Calculated properties

RbFeSiO4 (No. 8); r2SCAN+U; max. atomic moment 3.80 μ_B; spontaneous magnetization 0.00 T; ferromagnetic stabilization energy relative to the lowest competing magnetic order -13.3 meV per magnetic atom
Na5Ag2F8 (Immm); r2SCAN; max. atomic moment 0.41 μ_B; unsigned degree of spin polarisation at E_F 65 %
Fe2CuAl (No. 139); PBE; max. atomic moment 2.34 μ_B; spontaneous magnetization 1.10 T; unsigned degree of spin polarisation at E_F 19 %; ferromagnetic stabilization energy relative to the lowest competing magnetic order 70 meV per magnetic atom [expt.: Fe2CuAl (F-43m): saturation moment per atom 0.825 μB (polycrystal, 5 K, SQUID magnetometry at 5 T)]
NiNb2O6 (No. 136); r2SCAN+U; max. atomic moment 1.70 μ_B; spontaneous magnetization 0.00 T; ferromagnetic stabilization energy relative to the lowest competing magnetic order -4.2 meV per magnetic atom
VReFe2 (No. 216); r2SCAN; max. atomic moment 2.65 μ_B; spontaneous magnetization 1.09 T; unsigned degree of spin polarisation at E_F 58 %; ferromagnetic stabilization energy relative to the lowest competing magnetic order 9 meV per magnetic atom
Ca2CuFeN2 (No. 132); r2SCAN; max. atomic moment 2.37 μ_B; spontaneous magnetization 0.00 T; ferromagnetic stabilization energy relative to the lowest competing magnetic order -30.3 meV per magnetic atom
CsNi2PdS4 (No. 65); PBE; max. atomic moment 0.34 μ_B; spontaneous magnetization 0.06 T; ferromagnetic stabilization energy relative to the lowest competing magnetic order 3 meV per magnetic atom
KTiO2 (No. 82); r2SCAN+U; max. atomic moment 0.65 μ_B; spontaneous magnetization 0.18 T; ferromagnetic stabilization energy relative to the lowest competing magnetic order 6 meV per magnetic atom
TlOsO4 (No. 88); r2SCAN; max. atomic moment 0.29 μ_B; spontaneous magnetization 0.00 T; unsigned degree of spin polarisation at E_F 0.0 %; ferromagnetic stabilization energy relative to the lowest competing magnetic order -11 meV per magnetic atom
NiPSe3 (No. 12); r2SCAN+rVV10; max. atomic moment 1.32 μ_B; spontaneous magnetization 0.00 T; ferromagnetic stabilization energy relative to the lowest competing magnetic order -63.2 meV per magnetic atom
Lu2Tl (No. 194); r2SCAN (remark: the magnetic order is undecided); max. atomic moment 0.24 μ_B; spontaneous magnetization 0.10 T; unsigned degree of spin polarisation at E_F 58 %; ferromagnetic stabilization energy relative to the lowest competing magnetic order 2 meV per magnetic atom
Co3RhS8 (No. 148); r2SCAN; max. atomic moment 1.31 μ_B; spontaneous magnetization 0.27 T; unsigned degree of spin polarisation at E_F 100 %; ferromagnetic stabilization energy relative to the lowest competing magnetic order 74 meV per magnetic atom
MnCu4Sn (No. 216); r2SCAN; max. atomic moment 4.25 μ_B; spontaneous magnetization 0.00 T; unsigned degree of spin polarisation at E_F 0.0 %; ferromagnetic stabilization energy relative to the lowest competing magnetic order -53 meV per magnetic atom [expt.: ordered moment 4.7 μB (for Mn, at 22 K, by neutron diffraction)]
AgFe3CrSe5 (No. 8); r2SCAN; max. atomic moment 3.21 μ_B; spontaneous magnetization 0.00 T; unsigned degree of spin polarisation at E_F 0.0 %; ferromagnetic stabilization energy relative to the lowest competing magnetic order -145.9 meV per magnetic atom
LiMoF4 (No. 14); r2SCAN+U; max. atomic moment 1.71 μ_B; spontaneous magnetization 0.00 T; ferromagnetic stabilization energy relative to the lowest competing magnetic order -1 meV per magnetic atom
Mn2VF6 (No. 162); PBE; max. atomic moment 4.17 μ_B; spontaneous magnetization 0.71 T; ferromagnetic stabilization energy relative to the lowest competing magnetic order -37 meV per magnetic atom
SrNiAs (P63/mmc); r2SCAN; max. atomic moment 0.20 μ_B; spontaneous magnetization 0.04 T; unsigned degree of spin polarisation at E_F 52 %; ferromagnetic stabilization energy relative to the lowest competing magnetic order 4 meV per magnetic atom
Fe2OF4 (No. 9); r2SCAN+U; max. atomic moment 3.98 μ_B; spontaneous magnetization 0.00 T; ferromagnetic stabilization energy relative to the lowest competing magnetic order -161 meV per magnetic atom
NaVF3 (Pnma); PBE; max. atomic moment 2.21 μ_B; spontaneous magnetization 0.00 T; ferromagnetic stabilization energy relative to the lowest competing magnetic order -6 meV per magnetic atom
BaMnGe (No. 38); r2SCAN (remark: the magnetic order is undecided); max. atomic moment 4.15 μ_B; spontaneous magnetization 0.23 T; unsigned degree of spin polarisation at E_F 1 %; ferromagnetic stabilization energy relative to the lowest competing magnetic order -97 meV per magnetic atom [expt.: BaMnGe (P4/nmm): ordered moment 3.7 μB (powder, for Mn, neutron diffraction)]
Mn(SeH)2 (No. 43); r2SCAN+rVV10; max. atomic moment 4.27 μ_B; spontaneous magnetization 0.00 T; ferromagnetic stabilization energy relative to the lowest competing magnetic order -80 meV per magnetic atom
Na2Fe3O5 (No. 1); r2SCAN+U; max. atomic moment 4.00 μ_B; spontaneous magnetization 1.12 T; ferromagnetic stabilization energy relative to the lowest competing magnetic order -23 meV per magnetic atom
Ti3Sn (No. 221); r2SCAN; max. atomic moment 1.07 μ_B; spontaneous magnetization 0.63 T; unsigned degree of spin polarisation at E_F 54 %; ferromagnetic stabilization energy relative to the lowest competing magnetic order 15 meV per magnetic atom
CrF3 (No. 214); r2SCAN+U; max. atomic moment 2.43 μ_B; spontaneous magnetization 0.48 T; ferromagnetic stabilization energy relative to the lowest competing magnetic order 4 meV per magnetic atom [expt.: CrF3 (rhombohedral VF3 type, R-3c): ordered moment 3 μB (for Cr, neutron diffraction)]
CrTiF6 (No. 148); r2SCAN+rVV10; max. atomic moment 2.47 μ_B; spontaneous magnetization 0.00 T; ferromagnetic stabilization energy relative to the lowest competing magnetic order -2 meV per magnetic atom
Hg3Mn2S3 (No. 8); r2SCAN+rVV10; max. atomic moment 3.97 μ_B; spontaneous magnetization 0.00 T; unsigned degree of spin polarisation at E_F 0.0 %; ferromagnetic stabilization energy relative to the lowest competing magnetic order -33 meV per magnetic atom
Cr3Mn3Ga2C2 (No. 166); PBE; max. atomic moment 1.94 μ_B; spontaneous magnetization 0.24 T; unsigned degree of spin polarisation at E_F 1 %; ferromagnetic stabilization energy relative to the lowest competing magnetic order -12 meV per magnetic atom
CaMn2TiO6 (R3); PBE; max. atomic moment 3.72 μ_B; spontaneous magnetization 0.00 T; ferromagnetic stabilization energy relative to the lowest competing magnetic order -45 meV per magnetic atom
Mn6Pd6Ge5 (No. 189); PBE; max. atomic moment 3.55 μ_B; spontaneous magnetization 0.98 T; unsigned degree of spin polarisation at E_F 38 %; ferromagnetic stabilization energy relative to the lowest competing magnetic order 43 meV per magnetic atom
Li2CrCl4 (No. 12); r2SCAN+U; max. atomic moment 3.45 μ_B; spontaneous magnetization 0.00 T; ferromagnetic stabilization energy relative to the lowest competing magnetic order -8 meV per magnetic atom
ScTi2Fe2Al3 (P4mm); PBE; max. atomic moment 0.18 μ_B; spontaneous magnetization 0.02 T; unsigned degree of spin polarisation at E_F 19 %; ferromagnetic stabilization energy relative to the lowest competing magnetic order 0.0 meV per magnetic atom
Heusler MnCoGa2 (Fm-3m); r2SCAN; max. atomic moment 3.54 μ_B; spontaneous magnetization 1.00 T; unsigned degree of spin polarisation at E_F 1 %; ferromagnetic stabilization energy relative to the lowest competing magnetic order 15 meV per magnetic atom [expt.: saturation moment per atom 0.335 μB (5 K, magnetometry)]